Calculated properties

1. CsKPtCl3Br3 [R3m], on the lattice of CsRbPtCl3Br3: DFT-PBE shear modulus (Hill average) 4.05 GPa, Young's modulus (Hill average) 10.25 GPa, elastic constant C11 12.58 GPa, elastic constant C12 4.59 GPa, elastic constant C13 3.83 GPa
2. thortveitite-type indium pyrosilicate, at 3 GPa: DFT-PBEsol (remark: without LO-TO splitting) highest zone-center phonon 1147 cm-1 [observed: In2Si2O7 (C2/m) at ambient pressure: highest zone-centre phonon 1175 cm⁻¹ (infrared spectroscopy)]
3. rock-salt ZrN [Fm-3m]: DFT-PBE volume 12.0 Å³/atom [observed: volume 11.99 Å³/atom (diffraction)]
4. MgO₅Zn₄ [I-4], +2% biaxial strain in the (001) plane: DFT-PBEsol calculated smallest direct gap 1.025 eV [observed: Zn0.8Mg0.2O (alloy, Fm-3m): smallest direct gap 4.73 eV (film, abstract says band gap)]
5. F₆NiPt [R-3]: DFT-PBEsol volume 11.8 Å³/atom [observed: volume 12.00 Å³/atom (diffraction)]
6. CNTaTi [P4/mmm], +3.6% shear strain between [001] and [100]: PET-MAD-S 1.6 (machine-learned potential) energy relative to the unstrained cell 5.610 meV/atom, shear stress 4.836 GPa
7. GePdNi2Si4 [Pm]: RPBE density of states within about 0.2 eV of the Fermi level 0.380 states/eV per atom
8. CaO₉Ru₃Sr₂ [P4/mmm]: DFT-r2SCAN lattice constant a 3.927 Å, lattice constant c 11.74 Å, density 6.077 g/cm³, mean distance to the nearest neighbour 2.117 Å
9. Al₂GaN₃ [C222]: DFT-PBEsol (remark: doubtful) electron effective mass 0.31 m_e
10. N₃VW₂ [R32], +2.4% biaxial strain in the (0001) plane: DFT-PBE density of states within about 0.4 eV of the Fermi level 0.521 states/eV per atom
11. AlGa₂N₄Y [Pm]: DFT (LDA) formation energy -1.16 eV/atom
12. HfMo₂N₃ [P-6m2], +2.4% biaxial strain in the (0001) plane: DFT-r2SCAN strain normal to the (0001) plane -1.496 %